Simulation summary

When MnSiO3 (P-1) is measured, the volume is 11.60 Å³/atom (diffraction). At the PBE+U level, manganese(II) metasilicate (C2/c) shows a volume per atom of 12.1 Å3/atom.

At the SCAN level, HfZrGe$_2$O$_8$ (C222) (remark: doubtful: it includes the strain energy of another functional's geometry) shows a formation energy of -2.74 eV/atom.

Experiment gives Ga2O3 (monoclinic, C2/m) a formation enthalpy of -1089.1 kJ/mol (298 K). At the revPBE level, corundum-type gallium sesquioxide (remark: doubtful: it includes the strain energy of another functional's geometry) shows a formation energy of -1.65 eV/atom.

At the r2SCAN level, layered Li$_2$MnO$_3$ (C2/m) shows a net spin moment of 0.50 Bohr magnetons per atom.

According to LDA (VWN), Ni$_2$Sn (P6$_3$/mmc) has a N(E) within ~0.2 eV of E$_F$ of 0.612 states/eV per atom.

According to PBE, CoNi$_3$Si$_4$ (Pm) has a formation energy of -0.52 eV/atom.

As measured, NaVS2 (R3m) has a volume of 16.98 Å³/atom (diffraction). At the PET-OMat-S (machine-learned potential) level, O3-NaVS2 (R-3m) (remark: not the ground state) shows a volume per atom of 18.3 Å3/atom.

According to PET-OMat-S (machine-learned potential), ZrWN$_2$ (P$\bar{3}$m1) has a volume per atom of 11.2 Å3/atom.

According to WC, MoP (P-6m2) (-3% biaxial strain in the (0001) plane) has a N(E) within ~0.2 eV of E$_F$ of 0.347 states/eV per atom, an average Fermi velocity of 6.890 10⁵ m/s, a total energy per atom referenced to zero strain of 33.19 meV per atom and an average in-plane stress (tensile positive) of -12.66 GPa.

Experimentally, unstrained CeO2 (cubic, Fm-3m) has a band gap of 3.2 eV. At the HSE06 level, ceria (CeO2) (Fm-3m) (+1.5% biaxial strain in the (111) plane) shows a calculated band gap of 3.55 eV.

At the PW91 level, TaNbCo$_6$ (P$\bar{6}$m2) shows a volume per atom of 12.0 Å3/atom.

At the MACE-MPA-0 (machine-learned potential) level, Cd$_2$InVO$_6$ (C2/m) (ε_[001] = -2%, uniaxial) shows a total energy per atom referenced to zero strain of 3.180 meV per atom and an axial stress under uniaxial loading (tensile positive) of -4.160 GPa.

According to r2SCAN, Zn3SSeTe (P3m1) has a formation energy of -0.43 eV/atom.

According to rev-vdW-DF2, Mo$_4$Se$_7$Te (Cm) (ε_[001] = -1%, uniaxial) (remark: doubtful) has a conduction-band effective mass of 0.57 m_0.

According to r2SCAN, Si$_2$C$_3$ (I$\bar{4}$m2) (ε_[001] = -1.2%, uniaxial) (remark: doubtful) has a directionally averaged hole effective mass (harmonic mean) of 0.666 m_0.

At the rev-vdW-DF2 level, AlB2-type hafnium diboride shows a N(E) within ~0.2 eV of E$_F$ of 0.101 states/eV per atom.